Calculated properties

At the LAK level, GaAlNSb (space group P2/m, No. 10) (remark: doubtful) shows a density of states within about 0.2 eV of the Fermi energy of 0.193 states/eV per atom. At the r2SCAN+SOC level, SrAg₄Zn (space group P-6m2, No. 187) (biaxial ε∥ = +1%, (0001) plane) (remark: doubtful) shows a density of states within about 0.2 eV of the Fermi energy of 0.417 states/eV per atom. According to AM05, Co₂Pd₃Fe (space group Pmm2, No. 25) (-1% axial strain in the [001] direction) has a density of states within about 0.2 eV of the Fermi energy of 1.004 states/eV per atom, an electron spin polarization in an energy window around EF of -72.80 % and a largest local spin magnetic moment μ_spin of 2.930 μ_B. According to WC, TaTi₂SiC₄ (space group P3m1, No. 156) has a density of states within about 0.2 eV of the Fermi energy of 0.353 states/eV per atom. At the r2SCAN+rVV10 level, LiY2Cu2 (space group P4/mbm) (at 8 GPa) (remark: doubtful) shows a density of states within about 0.2 eV of the Fermi energy of 0.688 states/eV per atom. According to LDA, NaCl-type NpS has a density of states within about 0.2 eV of the Fermi energy of 3.045 states/eV per atom, an average vF of 1.062 10⁵ m/s, an electron spin polarization in an energy window around EF of 79.31 % and a largest local spin magnetic moment μ_spin of 3.361 μ_B. In experiments on it, the ordered moment is 0.7 μB (for Np). At the LDA level, ZrNbTa₂Ge₂ (space group P4mm, No. 99) shows a density of states within about 0.2 eV of the Fermi energy of 0.451 states/eV per atom. At the HSE06 level, Fe₅CoPd₃Pt (space group Pmm2, No. 25) shows a density of states within about 0.2 eV of the Fermi energy of 0.353 states/eV per atom, an electron spin polarization in an energy window around EF of -47.77 % and a largest local spin magnetic moment μ_spin of 3.476 μ_B. At the r2SCAN level, UGe₂ (space group Cmmm, No. 65) (biaxial ε∥ = +3%, (100) plane) shows a density of states within about 0.2 eV of the Fermi energy of 0.953 states/eV per atom, an electron spin polarization in an energy window around EF of 47.68 % and a largest local spin magnetic moment μ_spin of 2.106 μ_B. Experimentally, unstrained UGe2 (orthorhombic, Cmmm) has an ordered moment of 1.4 μB (for U, quoted from earlier experiment). At the PBEsol level, In₃GaN₃Sb (space group Amm2, No. 38) shows a density of states within about 0.2 eV of the Fermi energy of 0.124 states/eV per atom, a GH of 29.63 GPa, a polycrystalline Young's modulus (Hill) of 79.90 GPa, an isotropic Poisson ratio (VRH) of 0.348, an aggregate compressional wave velocity VP of 4.421 km s⁻¹ and a polycrystalline transverse sound velocity of 2.133 km s⁻¹. According to TM, Sn₂GePb (space group I-42d, No. 122) (+1.5% axial strain in the [001] direction) has a density of states within about 0.2 eV of the Fermi energy of 0.104 states/eV per atom. At the rSCAN level, YCuO₃ (space group Pm-3m, No. 221) shows a density of states within about 0.2 eV of the Fermi energy of 0.196 states/eV per atom. At the r2SCAN level, La₂RhIn₄Ge₂ (space group I4/mmm, No. 139) shows a density of states within about 0.2 eV of the Fermi energy of 0.411 states/eV per atom. According to PBEsol, CoIn₄Cu₅ (space group P3m1, No. 156) has a density of states within about 0.2 eV of the Fermi energy of 0.564 states/eV per atom and a largest local spin magnetic moment μ_spin of 1.333 μ_B. According to WC+SOC, ZrHg₂Sb (space group I-4m2, No. 119) has a density of states within about 0.2 eV of the Fermi energy of 0.562 states/eV per atom and an average vF of 4.048 10⁵ m/s. At the HISS+SOC level, ScVSb (space group I4/mmm, No. 139) shows a density of states within about 0.2 eV of the Fermi energy of 0.471 states/eV per atom. At the PBEsol level, Pb2CSn (space group Ama2) (+1.5% biaxial strain in the (001) plane, other dimensions held) shows a density of states within about 0.2 eV of the Fermi energy of 0.339 states/eV per atom, a strain energy Es of 3.287 meV per atom and a mean in-plane stress (negative in compression) of 1.530 GPa. At the LDA level, YMn₂PbSi (space group I4mm, No. 107) (remark: not the ground state) shows a density of states within about 0.2 eV of the Fermi energy of 0.594 states/eV per atom, an electron spin polarization in an energy window around EF of -5.60 %, a largest local spin magnetic moment μ_spin of 1.875 μ_B, a magnetocrystalline anisotropy energy (positive for an easy axis) of 0.338 meV per atom, a magneto-crystalline anisotropy energy (MAE) per volume (positive values favour an easy axis) of 3.124 MJ/m³ and a μ_orb of the most magnetic element of 0.043 μ_B. At the OFR2 level, Mn₂N (space group P-31m, No. 162) shows a density of states within about 0.2 eV of the Fermi energy of 0.620 states/eV per atom, an electron spin polarization in an energy window around EF of 11.89 % and a largest local spin magnetic moment μ_spin of 2.256 μ_B. In the lab, Mn2N (orthorhombic, Pbcn) shows an ordered moment of 1.6 μB (for Mn, 120 K). At the r2SCAN level, Ta2Nb5 (space group I4/mmm) shows a density of states within about 0.2 eV of the Fermi energy of 1.386 states/eV per atom. At the HISS level, L12 Ni₃In shows a density of states within about 0.2 eV of the Fermi energy of 0.294 states/eV per atom, an electron spin polarization in an energy window around EF of -7.39 % and a largest local spin magnetic moment μ_spin of 0.580 μ_B. According to TM, Y₃NiCd₂ (space group P-3m1, No. 164) (at the lattice parameters of Y₃PtCd₂) has a density of states within about 0.2 eV of the Fermi energy of 0.699 states/eV per atom. At the PBEsol level, MnFe₃Al₂ (space group Cmmm, No. 65) (at a pressure of 4 GPa) shows a density of states within about 0.2 eV of the Fermi energy of 1.048 states/eV per atom, an electron spin polarization in an energy window around EF of 41.08 % and a largest local spin magnetic moment μ_spin of 1.598 μ_B. According to r2SCAN, Si₂CGe (space group Pmc2₁, No. 26) has a density of states within about 0.2 eV of the Fermi energy of 0.063 states/eV per atom.